{"formula": "B2Mg3N4", "sg": "Ccce", "case": "(114) surface", "xc": "DFT (r2SCAN)", "surface formation energy [J/m²]": 0.86}
{"formula": "VNi4Pt6Au3 intermetallic", "sg": "P4/mmm", "xc": "DFT (r2SCAN)", "remark": "the magnetic order is undecided", "total magnetic moment per atom [μB/atom]": 0.34}
{"formula": "gallium aluminum selenide (GaAl4Se8)", "sg": "F-43m", "xc": "r2SCAN+rVV10", "bulk modulus K [GPa]": 60}
{"formula": "Hf4MnOs2Ir intermetallic", "sg": "P4/mmm", "xc": "DFT (r2SCAN)", "E_f [eV per atom]": -0.68}
{"formula": "Mg16N24Sb7Tc", "sg": "Pm", "xc": "HSEsol", "average volume per atom [Å^3/atom]": 13.1}
{"formula": "Bi2SeS2", "sg": "R-3m", "xc": "HSE06+D3", "total magnetic moment per atom [μB/atom]": 0.00}
{"formula": "Al2UO6", "sg": "P-31m", "xc": "r2SCANh", "E_f [eV per atom]": -3.31}
{"formula": "VMn", "sg": "Pm-3m", "expt.": "volume 12.19 Å³/atom (diffraction)", "xc": "DFT (r2SCAN)", "average volume per atom [Å^3/atom]": 13.2}
{"formula": "BeCuGaHgTe4", "sg": "I-4", "xc": "DFT (r2SCAN)", "E_f [eV per atom]": -0.30}
{"formula": "iron nickel germanide (FeNi3Ge4)", "sg": "Pm", "xc": "DFT (r2SCAN)", "bulk modulus K [GPa]": 132}
{"formula": "lithium iridate", "sg": "P21/m", "expt.": "Li2IrO3 (C2/m): band gap 0.34 eV (optical conductivity onset)", "xc": "hybrid DFT (HSE06)", "calculated band gap [eV]": 1.54}
{"formula": "InNaSSe", "sg": "R3m", "xc": "DFT (r2SCAN)", "density ρ [g/cc]": 4.61, "decomposition energy ΔE_d (compound minus competing phases) [meV atom⁻¹]": 9, "energy of cohesion [eV per atom]": 3.29}
{"formula": "Ba4Fe6O16Se", "sg": "I-43m", "xc": "r2SCAN+rVV10", "total magnetic moment per atom [μB/atom]": 0.00}
{"formula": "barium scandium chloride (Ba2ScCl7)", "sg": "P42/m", "xc": "DFT (r2SCAN)", "density ρ [g/cc]": 3.03, "decomposition energy ΔE_d (compound minus competing phases) [meV atom⁻¹]": 61, "energy of cohesion [eV per atom]": 4.41}
{"formula": "Rh7Sn intermetallic", "sg": "Fm-3m", "case": "(111) surface", "xc": "DFT (r2SCAN)", "surface formation energy [J/m²]": 1.85}
{"formula": "scandium gold nitride (Sc2AuN)", "sg": "R-3m", "xc": "hybrid DFT (HSE06)", "calculated band gap [eV]": 0.00}
{"formula": "radium phosphide (Ra2P)", "sg": "R-3m", "case": "(10-14) surface", "xc": "r2SCAN+D4", "work function Φ [eV]": 2.22}
{"formula": "copper indium aluminum fluoride (CuIn2Al2F15)", "sg": "P-1", "xc": "r2SCAN+rVV10", "decomposition energy ΔE_d (compound minus competing phases) [meV atom⁻¹]": 13}
{"formula": "Ca2HfO10PtSi2", "sg": "P-1", "xc": "DFT (r2SCAN)", "average volume per atom [Å^3/atom]": 12.2}
{"formula": "ZrZnTl intermetallic", "sg": "P63/mmc", "xc": "DFT (r2SCAN)", "bulk modulus K [GPa]": 103}
{"formula": "BeN4Si2Zn", "sg": "I-4", "xc": "DFT (r2SCAN)", "G [GPa]": 151, "modulus of elasticity [GPa]": 370}
{"formula": "BaSr4Ni intermetallic", "sg": "C2/c", "xc": "DFT (r2SCAN)", "G [GPa]": 8, "modulus of elasticity [GPa]": 20}
{"formula": "WSi2", "sg": "C2/c", "case": "(13-1) surface", "expt.": "WSi2 (I4/mmm): work function 4.62 eV", "xc": "DFT (r2SCAN)", "work function Φ [eV]": 4.77}
{"formula": "rubidium tantalum molybdenum oxide (RbTaMoO6)", "sg": "Ima2", "xc": "DFT (r2SCAN)", "density ρ [g/cc]": 5.33, "decomposition energy ΔE_d (compound minus competing phases) [meV atom⁻¹]": -10, "energy of cohesion [eV per atom]": 6.08}
{"formula": "iron(II) niobate", "sg": "P42/mnm", "xc": "r2SCAN+U", "density ρ [g/cc]": 5.36, "decomposition energy ΔE_d (compound minus competing phases) [meV atom⁻¹]": 24}
{"formula": "vanadium dioxide", "sg": "P42nm", "expt.": "VO2 (II): formation enthalpy -2.49 eV/atom (298 K)", "xc": "DFT (r2SCAN)", "E_f [eV per atom]": -2.63}
{"formula": "Al4AsP3", "sg": "P63mc", "xc": "hybrid DFT (HSE06)", "calculated E_g (direct) [eV]": 2.45}
{"formula": "zinc molybdenum nitride (ZnMoN2)", "sg": "P63/mmc", "xc": "hybrid DFT (HSE06)", "calculated E_g (direct) [eV]": 2.28, "calculated band gap with SOC [eV]": 1.25}
{"formula": "NbGe2", "sg": "Pnma", "xc": "DFT (LDA)", "bulk modulus K [GPa]": 156}
{"formula": "rubidium scandium sulfide (Rb3Sc8S12)", "sg": "C2/m", "case": "(101) surface", "xc": "DFT (r2SCAN)", "surface formation energy [J/m²]": 0.43}
{"formula": "Ga3N13P6", "sg": "R3m", "case": "(11-20) surface", "xc": "DFT (r2SCAN)", "work function Φ [eV]": 7.06}
{"formula": "Ni2ZnGa intermetallic", "sg": "Fm-3m", "case": "(110) surface, slab: large", "xc": "DFT (r2SCAN)", "H adsorption energy (r2SCAN) [eV]": -0.57, "CH3 adsorption energy (r2SCAN) [eV]": 0.77, "atomic hydrogen adsorption energy minus CH3 adsorption energy from the r²SCAN meta-GGA [eV]": -1.34}